Calculations on ordered SnSe0.8Te0.2 (R-3m, No. 166) with r2SCAN meta-GGA yield a volume of 28.2 Å³ per atom. With r2SCAN meta-GGA, we obtain for TaMo2Si6 (C222) a volume of 13.7 Å³ per atom. With HSEsol, we obtain for Cl2HfI4Rb2 (C2/m, No. 12) a volume of 37.1 Å³ per atom. With PET-OMAD-S (machine-learned potential), we obtain for HgIn2Se4 (P-42m, No. 111) a volume of 28.3 Å³ per atom. Experiment gives HgIn2Se4 (I-4) a volume of 28.00 Å³/atom (diffraction). Calculations on MoNb2V (Fm-3m, No. 225) with rSCAN yield a volume of 16.2 Å³ per atom. Calculations on Fe4MgTi (F-43m, No. 216) with PET-OMat-S (machine-learned potential) yield a volume of 12.9 Å³ per atom. Calculations on Ta2Nb2AsN3 (Pmm2) with PET-OMat-S (machine-learned potential) yield a volume of 12.7 Å³ per atom. With HSE06 hybrid DFT, we obtain for Al3Cu2HfNiY2 (Amm2, No. 38) a volume of 18.0 Å³ per atom. Calculations on P2S4TiZr3 (Pm, No. 6) with rVV10 yield a volume of 20.6 Å³ per atom. With DFT (PBEsol), we obtain for BeZn2CdS4 (P-42m) a volume of 19.1 Å³ per atom. Calculations on CSe2 (Cmce, No. 64) (under 3 GPa) with r2SCAN+D3(BJ) yield a volume of 23.3 Å³ per atom. Calculations on AlNbO4 (Cmmm, No. 65) with r2SCAN meta-GGA yield a volume of 10.3 Å³ per atom. Calculations on AlF6HgRb (P312, No. 149) with DFT-LDA yield a volume of 16.5 Å³ per atom. With DFT (PBEsol), we obtain for ordered In0.8Al0.2As (I-4m2, No. 119) a volume of 27.0 Å³ per atom. With SevenNet-0 (machine-learned potential), we obtain for CuMgO2 (Cmme, No. 67) (uniaxially strained by -1.5% along [010]) a volume of 9.7 Å³ per atom. With PET-MAD-S 1.6 (machine-learned potential), we obtain for LaYTl2Te2S2 (P2/m) a volume of 33.1 Å³ per atom. With HSE06 hybrid DFT, we obtain for beta-SiZr (Cmcm, No. 63) (uniaxially strained by -1.2% along [010]) a volume of 17.3 Å³ per atom. Measurements on unstrained SiZr (Cmcm) find a volume of 17.49 Å³/atom (diffraction). Calculations on ordered Cd0.5Hg0.5S (R3m, No. 160) with MACE-MPA-0 (machine-learned potential) yield a volume of 26.7 Å³ per atom. With PET-OMat-S+D3(BJ) (machine-learned potential), we obtain for ordered AlAs0.8Sb0.2 (I-4m2, No. 119) a volume of 24.0 Å³ per atom. With r2SCAN50, we obtain for AsScSe3 (P2_1/m, No. 11) a volume of 24.4 Å³ per atom. Calculations on Cs2PdS2 (Immm, No. 71) with WC yield a volume of 28.0 Å³ per atom. Calculations on GaLaSe2 (P2_1, No. 4) (under 4 GPa) with PET-OMAD-S (machine-learned potential) yield a volume of 22.6 Å³ per atom. With GFN1-xTB (tight binding), we obtain for O2Ti(B) (C2/m, No. 12) a volume of 10.6 Å³ per atom. In the lab, TiO2 (P42/mnm) shows a volume of 10.41 Å³/atom (diffraction). With r2SCAN-L, we obtain for BaGa2 (I4_1/amd, No. 141) a volume of 28.5 Å³ per atom.